When TiRh in P-6m2 is calculated with LAK (remark: doubtful: it relaxed to a cell whose proportions differ from the given one's by over 8%), the V/N is 16 Å3/atom. When TiRh (P4/mmm) is measured, the volume is 14.60 Å³/atom (diffraction). When W2S3Se in P-3m1 is calculated with rev-vdW-DF2, the V/N is 19 Å3/atom. When Ti<sub>3</sub>B<sub>2</sub>Si in P6<sub>3</sub>/mmc (+0.8% biaxial strain in the (0001) plane) is calculated with CHGNet 0.3.0 (machine-learned potential), the V/N is 13 Å3/atom. When ruthenia in I4<sub>1</sub>/amd is calculated with GFN1-xTB (tight binding), the V/N is 12 Å3/atom. As measured, RuO2 (P42/mnm) has a volume of 10.45 Å³/atom (diffraction).